Q: What does DFT (PBE) give for L12 NiPt3 (Pm-3m)?
A: The total magnetic moment per atom is 0.00 μB/atom.

Q: What does PBE+D3(BJ) give for YOBiS2 (P4/nmm)?
A: The calculated density is 5.964 g/cc, the average nearest-neighbor distance is 2.463 Å, the lattice constant a is 3.895 Å, the lattice constant c is 13.87 Å and the mean bond length between the Y site and its 4 nearest neighbours is 2.246 Å.

Q: What does PBE+D3(BJ) give for ZrTiI8 (C2) (ε_biax = -1.5% in the (100) plane)?
A: The E_strain is 2.128 meV atom⁻¹ and the direction-averaged in-plane stress σip (positive for tension) is -0.600 GPa.

Task: estimate the DFT (PBE) result for HfSiO4 (F-43m).
Answer: largest normal-mode wavenumber at the simulation cell's Brillouin-zone center 1107 cm-1

Task: estimate the DFT (PBEsol) result for GeSiC2 (P3m1) (+3.6% biaxial strain in the (11-20) plane, other dimensions held) (remark: without LO-TO splitting).
Answer: highest Γ-point phonon frequency 715 cm-1

Task: estimate the mBJ result for AlBN2 (Pm) (+1.2% biaxial strain in the (001) plane).
Answer: theoretical VBM–CBM gap 2.62 eV

Task: estimate the DFT (PBE) result for PbTiSb2 (R3m) (-3.6% axial strain in the [0001] direction).
Answer: lattice constant a 4.690 Å, lattice constant c 22.81 Å, calculated density 5.717 g/cc, average nearest-neighbor distance 2.748 Å, shortest bond length from Sb to its first coordination sphere 2.606 Å and maximum first-shell Sb–neighbour separation r_max 2.743 Å

Q: What does DFT (PBEsol) give for B20 AuBe?
A: The formation energy per atom is -0.21 eV/atom.

Q: What does revPBE give for orthorhombic tridymite (SiO2) (C222_1) (+3% axial strain in the [010] direction) (remark: doubtful)?
A: The mh* (harmonic average over directions) is 3.211 m_e.

Q: What does DFT (PBEsol) give for BaHfIr6Si4 (P6/mmm)?
A: The calculated density is 13.48 g/cc, the average nearest-neighbor distance is 2.537 Å, the lattice constant a is 5.531 Å, the lattice constant c is 7.356 Å and the mean bond length between the Hf site and its 20 nearest neighbours is 3.297 Å.

Q: What does PBE+D3(BJ) give for wurtzite InP (P63mc)?
A: The mean atomic volume is 25.8 Å³/atom.
When InP (F-43m) is measured, the volume is 25.03 Å³/atom (diffraction).

Task: estimate the DFT (PBE) result for NiW2 (Fm-3m).
Answer: mean density of states in a window of roughly ±0.2 eV centred on EF 1.252 states/eV per atom and average electron speed at the Fermi level 3.528 10⁵ m/s